DFT results

formula; space group; system; functional; remark; result; experiment
Mn1 Sb4 Se7; C2/m, #12; -; r²SCANh; not the ground state; largest atomic spin magnetic moment 4.511 μB; -
Mo3 Ni2 O8; P63mc, #186; -; DFT-LDA; -; largest atomic spin magnetic moment 1.492 μB; ordered moment 1.1 μB (hexagonal, polar honeycomb M2Mo3O8 type, single crystal, for Ni, 2 K, single-crystal neutron diffraction)
Pr2S2Te; I4/mmm; -; hybrid DFT (HSE06); -; largest atomic spin magnetic moment 1.898 μB; -
GaCl (gallium monochloride); C2/m, #12; neutral chlorine on the gallium site (ClGa), 32-atom supercell; DFT-LDA; -; largest atomic spin magnetic moment 0.000 μB; -
Fe1 Ni1 O6 Sr2; Fm-3m, #225; -; hybrid DFT (HSE06); -; largest atomic spin magnetic moment 3.319 μB; -
Ba2 Mn1 O6 Po1; Fm-3m, #225; -; PBEsol+SOC; not the ground state; "largest atomic spin magnetic moment 2.761 μB; highest atom-resolved orbital moment mL in absolute value 0.031 μB"; -
NbVAs2Te2; C2/c; -; hybrid DFT (HSE06); -; largest atomic spin magnetic moment 2.064 μB; -
Hf2 S3 Se3 V1; Cm, #8; two-dimensional crystal, layer count 2; HSE12s; -; largest atomic spin magnetic moment 1.847 μB; -
Co2 Ir1 Ti3; P-3m1, #164; (10-10) face, 7.3-Å-thick slab; BEEF-vdW; doubtful; largest atomic spin magnetic moment 0.728 μB; -
scheelite-type uranium orthosilicate; -; -; DFT (r2SCAN); -; largest atomic spin magnetic moment 1.986 μB; -
Fe3Ge; Fm-3m; -; DFT (PBEsol); -; largest atomic spin magnetic moment 2.567 μB; Fe3Ge (Pm-3m): ordered moment 2.2 μB (for Fe, by magnetisation measurements)
weberite-type Na2NiCrF7; -; -; LDA+U; -; largest atomic spin magnetic moment 2.446 μB; -
Ga1 Mn1 Mo1 N1; P-3m1, #164; -; HSE12; -; largest atomic spin magnetic moment 3.231 μB; -
Na2SrCoO4; I-4; (100) surface, 5.7 Å film; r²SCAN+rVV10; -; largest atomic spin magnetic moment 1.997 μB; -
Al5 As4 In2 P3; R3m, #160; silicon dopant on a phosphorus site (SiP) (next to 4 Al), 1 of 9 replaced; r²SCAN+D3(BJ)-ATM; -; largest atomic spin magnetic moment 0.166 μB; -
Dy1 I1 S1; Pmmn, #59; -; HLE17; not the ground state; largest atomic spin magnetic moment 4.312 μB; -